First-principles data

Tl2Cu2SiSe4 (Ibam) | HSE | theoretical smallest direct gap: 1.64 eV
AuSr3H5 (Cmcm, #63) | r²SCAN | theoretical smallest direct gap: 1.97 eV
PtK2As2 (Cmcm, #63) | HSE | theoretical smallest direct gap: 0.86 eV
BiBaO2Br (P4/nmm, #129) | HSE | theoretical smallest direct gap: 2.92 eV
TlLi4SbO6 (C2/m, #12) | HSE | theoretical smallest direct gap: 3.20 eV
BiTlF8 (P21, #4) | HSE | theoretical smallest direct gap: 3.32 eV
Al4GeAs2I2 (C2221, #20) | r2SCAN+rVV10 | theoretical smallest direct gap: 1.76 eV
YCaOF3 (R3m, #160) | r²SCAN | theoretical smallest direct gap: 6.48 eV
Tl3SbO3 (P-3m1, #164) | HSE | theoretical smallest direct gap: 1.42 eV
VNaN2 (Cmce, #64) | r²SCAN | theoretical smallest direct gap: 1.35 eV
Ba2ZnTeO6 (Fm-3m) | HSE | theoretical smallest direct gap: 2.62 eV
LuCsO2 (P63/mmc, #194) | HSE | theoretical smallest direct gap: 4.44 eV
MnNiBa2O6 (P-3m1, #164) | r2SCAN+U | theoretical smallest direct gap: 2.02 eV
InAlI4 (I-42m) | HSE06+D3 | theoretical smallest direct gap: 3.40 eV | calculated density: 4.40 g/cc | energy relative to the most stable decomposition products: 18 meV atom⁻¹
AlSbO3 (R-3) | HSE06+D3 | theoretical smallest direct gap: 4.67 eV | calculated density: 4.91 g/cc
WBiO4Cl (P4/nmm, #129) | HSE06+D3 | theoretical smallest direct gap: 3.18 eV | calculated density: 7.46 g/cc | energy relative to the most stable decomposition products: 78 meV atom⁻¹
Sc4O4SeS (P-3m1, #164) | HSE | theoretical smallest direct gap: 2.81 eV
Y2PoO2 (I4/mmm, #139) | HSE | theoretical smallest direct gap: 2.40 eV | calculated density: 7.04 g/cc | energy relative to the most stable decomposition products: -106 meV atom⁻¹
MgNaH3 (R-3c, #167) | r²SCAN | theoretical smallest direct gap: 4.42 eV
SrAl2S4 (P21) | HSE | theoretical smallest direct gap: 5.13 eV
GaLiO2 (Fd-3m, #227) | HSE | theoretical smallest direct gap: 5.92 eV; vs expt.: GaLiO2 (Pna21): optical gap = 5.6 eV (at an unstated temperature, on a sample made by ion exchange)
Al4CO4 (Cmc21, #36) | HSE | theoretical smallest direct gap: 5.31 eV
Ba2CeAg2S5 (C2/m) | HSE | theoretical smallest direct gap: 1.68 eV
UBaO4 (R-3m, #166) | HSE | theoretical smallest direct gap: 3.71 eV
CsSnBr2Cl (Pnma) | HSE | theoretical smallest direct gap: 3.68 eV; vs expt.: CsSnBr2Cl (alloy, Pm-3m): band gap = 2.1 eV (diffuse reflectance)
CdBiO2Cl (C2/m, #12) | r2SCAN+rVV10 | theoretical smallest direct gap: 2.56 eV
ZnCs3H5 (I4/mcm, #140) | r²SCAN | theoretical smallest direct gap: 3.13 eV
TaTmSr2O6 (P21/c, #14) | r²SCAN (remark: 4f levels left out) | theoretical smallest direct gap: 4.49 eV
Li4TeO5 (P-1) | r²SCAN | theoretical smallest direct gap: 3.92 eV
Be4P6N12Se (I-43m, #217) | r²SCAN | theoretical smallest direct gap: 4.86 eV
BeO2H2 (P-4m2, #115) | HSE | theoretical smallest direct gap: 6.66 eV
LuErCl6 (C2/c, #15) | HSE (remark: 4f levels left out) | theoretical smallest direct gap: 6.15 eV